{"formula": "CIN", "sg": "R3m", "case": "at 4 GPa", "xc": "PET-MAD-S 1.6+D3(BJ) (machine-learned potential)", "average volume per atom [Å3/atom]": 20.3}
{"formula": "Al6ZrY2", "sg": "P6/mmm", "xc": "r2SCAN", "average volume per atom [Å3/atom]": 19.8}
{"formula": "HgCu2Br2I2", "sg": "P1", "xc": "WC", "average volume per atom [Å3/atom]": 29.5}
{"formula": "α-SnO", "sg": "P4/nmm", "case": "-2% uniaxial strain along [110]", "xc": "optB88-vdW", "average volume per atom [Å3/atom]": 19.0, "measured": "unstrained SnO (P4/nmm): volume = 18.13 Å³/atom (296 K, diffraction)"}
{"formula": "ordered W0.75Mo0.25Ta2", "sg": "Immm", "case": "pressurized to 8 GPa", "xc": "r2SCAN+SOC", "average volume per atom [Å3/atom]": 16.6}
{"formula": "RhNaK2F6", "sg": "Fm-3m", "xc": "PET-OMAD-S (machine-learned potential)", "average volume per atom [Å3/atom]": 14.6, "measured": "volume = 14.62 Å³/atom (diffraction)"}
{"formula": "Cu2InGaO4", "sg": "P2/m", "xc": "r2SCAN", "average volume per atom [Å3/atom]": 12.2}
{"formula": "SnCu", "sg": "P6/mmm", "xc": "r2SCAN", "average volume per atom [Å3/atom]": 19.1, "measured": "SnCu (P63/mmc): volume = 19.33 Å³/atom (diffraction)"}
{"formula": "MgHg2Zn2Se5", "sg": "I-4m2", "xc": "LDA", "average volume per atom [Å3/atom]": 25.0}
{"formula": "Sr2TiNbO6", "sg": "I4/m", "case": "+3% uniaxial strain along [110]", "xc": "r2SCAN", "average volume per atom [Å3/atom]": 12.7}
{"formula": "BiInPd", "sg": "P63mc", "xc": "r2SCAN+rVV10", "average volume per atom [Å3/atom]": 24.0}
{"formula": "TiNi2In", "sg": "Fm-3m", "xc": "PBEsol", "average volume per atom [Å3/atom]": 13.8}
{"formula": "YSc2In3S6", "sg": "C2/m", "xc": "PBEsol", "average volume per atom [Å3/atom]": 22.5}
{"formula": "Pb6CdSTe6", "sg": "R3m", "case": "+1.5% biaxial strain in the (0001) plane", "xc": "PBEsol", "average volume per atom [Å3/atom]": 31.6}
{"formula": "Ti2CSi MAX phase", "xc": "PBEsol", "average volume per atom [Å3/atom]": 12.6}
{"formula": "AgPt", "sg": "P63/mmc", "xc": "revTPSS", "average volume per atom [Å3/atom]": 15.6}
{"formula": "Cd5HgS3Se3", "sg": "P3m1", "xc": "LDA", "average volume per atom [Å3/atom]": 25.5}
{"formula": "BiK2F6", "sg": "P-3m1", "xc": "PBEsol", "average volume per atom [Å3/atom]": 16.6}
{"formula": "Ag2RhBa", "sg": "R3m", "xc": "LDA", "average volume per atom [Å3/atom]": 24.0}
{"formula": "Cs2YbCl4", "sg": "I4/mmm", "case": "at 4.5 GPa", "xc": "r2SCAN", "average volume per atom [Å3/atom]": 30.8}
{"formula": "Fr2CuAgTiSe4", "sg": "C222", "xc": "r2SCAN+D3(BJ)-ATM", "average volume per atom [Å3/atom]": 29.7}
{"formula": "SnSTe", "sg": "C2/m", "case": "biaxially strained by +1.6% in the (100) plane", "xc": "LDA", "average volume per atom [Å3/atom]": 27.0}
{"formula": "Zr2SSeTe2", "sg": "P3m1", "case": "pressurized to 1.5 GPa", "xc": "LDA", "average volume per atom [Å3/atom]": 24.1}
{"formula": "Bi2Cu2Ba", "sg": "P4/nmm", "xc": "PET-OMat-S (machine-learned potential)", "average volume per atom [Å3/atom]": 26.3}